First-principles data

RbNa2AuO2 (001) (Pnnm), 10.1 Å slab by r2SCAN+SOC → electron affinity χ 1.8 eV
LaIr3Pt2 (P6/mmm), K incorporated on the La sublattice (K(La)), 1/6 substitution by DFT-PBEsol (remark: doubtful) → ΔE_sub 4.8 eV
Hf4FeSi (P4/mcc) by DFT-r2SCAN → density of states N(E) averaged over approximately E_F ± 0.4 eV 0.916 states/eV per atom
Zr2TaGe2 (P4/mbm), neutral Zr-site vacancy (V(Zr)), 40 atoms per supercell by DFT-r2SCAN → density of states N(E) averaged over approximately E_F ± 0.4 eV 0.496 states/eV per atom
VNbO4 (001) (C2/m), 6.2 Å slab by GAM → magnetization M 0.3 Bohr magnetons per atom
LaAuO3 (P21/m) by r2SCAN+rVV10 → volume per atom 16 Å³ per atom; vs measured: LaAuO3 (Pbcm): volume = 15.02 Å³/atom (diffraction)
Nb6Mo (C2/m) by DFT (LDA) → density of states N(E) averaged over approximately E_F ± 0.2 eV 1.249 states/eV per atom
Mg2ZnO3 (010) (Ama2), 7.9 Å slab by MS1 → computed lowest direct band-gap energy E_dir 2.779 eV
chalcopyrite CdGeP2 (I-42d) by PBEsol0 → computed max. energy gap near E_F 2.216 eV, computed ε(lowest unoccupied) − ε(highest occupied) 2.216 eV; vs measured: band gap = 1.8 eV (chalcopyrite, 298 K)
WMo3S4Te4 (Cm) by r2SCAN+D3(BJ) → unit-cell edge length a 27.46 Å, length of lattice vector b 3.354 Å, c-axis lattice parameter 5.785 Å
Mg14GaSn (P-6m2), neutral interstitial Mg (Mg(i)), 32-atom cell, chemical potentials of the pure elements by DFT-r2SCAN (remark: doubtful: a label or description may not fit the structure that was computed) → E_form 1.4 eV
BaIn2Te4 (I422), neutral antisite Te on the In sublattice (Te(In)), 28 atoms per supercell by DFT-HSE06 (remark: doubtful) → computed max. energy gap near E_F 0.515 eV, computed ε(lowest unoccupied) − ε(highest occupied) 0.515 eV
La2Ir2Cu (C2/m), Ba incorporated on the La sublattice (Ba(La)), 1/12 substitution by PET-MAD-S 1.6 (machine-learned potential) → ΔE_sub 1.3 eV
Hf2Te3 (R-3), neutral Hf-site vacancy (V(Hf)) (8-fold site), 30 atoms per supercell by DFT-PBEsol → density of states N(E) averaged over approximately E_F ± 0.4 eV 0.426 states/eV per atom
inverse spinel NiFe2O4 (Imma), neutral antisite Fe on the Ni sublattice (Fe(Ni)), 28 atoms per supercell by DFT-r2SCAN → average outward movement of the atoms coordinating the defect site -0.027 Å, largest atomic shift in the host crystal 0.046 Å
K2CdSnS4 (001) (I-42m), 10.1 Å slab by TASK → computed lowest direct band-gap energy E_dir 0.998 eV